Simulation summary

La2Sc2BiSb (lanthanum scandium bismuth antimonide) [I4mm] by r2SCAN -> lattice constant a 4.574 Å, lattice constant c 16.91 Å, density 6.554 g/cm³, mean distance to the nearest neighbour 3.166 Å, shortest distance between two atoms 3.053 Å
GdPd2In [Fm-3m] by PBEsol -> lattice constant a 6.730 Å; vs measured: a = 6.756 Å (diffraction)
ordered K0.4Li0.6I [C2/m] by r2SCAN -> lattice constant a 15.55 Å, lattice constant b 4.571 Å, lattice constant c 11.08 Å
TiSn3S5Se3 [Pm], Nb substitutional on Ti (Nb_{Ti}), substituted fraction x = 1/4 by r2SCAN+D3(BJ) -> lattice constant a 6.432 Å, lattice constant b 3.664 Å, lattice constant c 12.00 Å, mean distance from the doped site to its 6 nearest neighbours 2.520 Å, change in volume per atom 0.580 %
Tb2CoGa8 intermetallic [P4/mmm], Ge substitutional on Ga (Ge_{Ga}) (site 2 of 3), 12.5% Ge substitution by PBEsol (remark: not the ground state) -> lattice constant a 4.151 Å, lattice constant c 10.97 Å, mean distance from the doped site to its 12 nearest neighbours 2.963 Å, change in volume per atom 0.430 %
V2Ru intermetallic [I4/mmm], Fe substitutional on Ru (Fe_{Ru}), substituted fraction x = 1/9 by r2SCAN -> lattice constant a 2.951 Å, lattice constant c 9.005 Å, mean distance from the doped site to its 8 nearest neighbours 2.557 Å, change in volume per atom -0.893 %
L12 TiIr3 [Pm-3m], In substitutional on Ti (In_{Ti}), substituted fraction x = 1/8 by r2SCAN -> lattice constant a 3.864 Å, mean distance from the doped site to its 12 nearest neighbours 2.781 Å, change in volume per atom 1.002 %
Fe4Co3NiB4 (iron cobalt nickel boride) [Amm2] by r2SCAN -> lattice constant a 7.071 Å, lattice constant b 4.167 Å, lattice constant c 7.244 Å